Crystal	Symmetry	System	Method	Result	experimental value
Cu₁₆B₁₅AsSe₁₆S₁₆	P1	-	r2SCANh	density 5.00 g/cm³	-
KAlTeSe	C2/c	-	r2SCAN+rVV10	formation energy -1.1 eV/atom	-
RaBa(O₂)₂	P2₁/m	-	DFT-HSE06	calculated band gap 5.2 eV	-
RbHfO₃	Pm3̄m	-	DFT-r2SCAN	volume 15 Å³/atom	-
YMnTi₂O₆	P4₂/nmc	neutral Vac_O center	DFT-r2SCAN	change of the net moment by a vacancy 0.04 μB	-
Ni₃Ga₂Te₂	R3̄m	-	DFT-r2SCAN	formation energy -0.3 eV/atom	-
Sr₃Ni₆As₂P₄(011)	Immm	-	DFT-r2SCAN	adsorption energy of H by r2SCAN 0.06 eV; adsorption energy of CO by r2SCAN -1.24 eV; adsorption energy of H less that of CO by r2SCAN 1.31 eV	-
TiNb₈Ga₈Sb₇	P4mm	-	r2SCAN+rVV10	volume 19 Å³/atom	-
RbCrTiO₄	P2₁/m	-	DFT-r2SCAN	density 4.12 g/cm³; energy above competing phases 2 meV/atom; cohesive energy 5.63 eV/atom	-
distrontium ruthenate (Sr₂RuO₄)	Pbam	-	DFT-r2SCAN	volume 14 Å³/atom	Sr2RuO4 (I4/mmm): volume = 13.56 Å³/atom (diffraction)
La₁₀Zn₆O₂₁	Ima2	-	r2SCAN+U	volume 14 Å³/atom	-
Mn2Fe7Si3	Cmcm	(001) surface	DFT-r2SCAN	work function 4.7 eV	-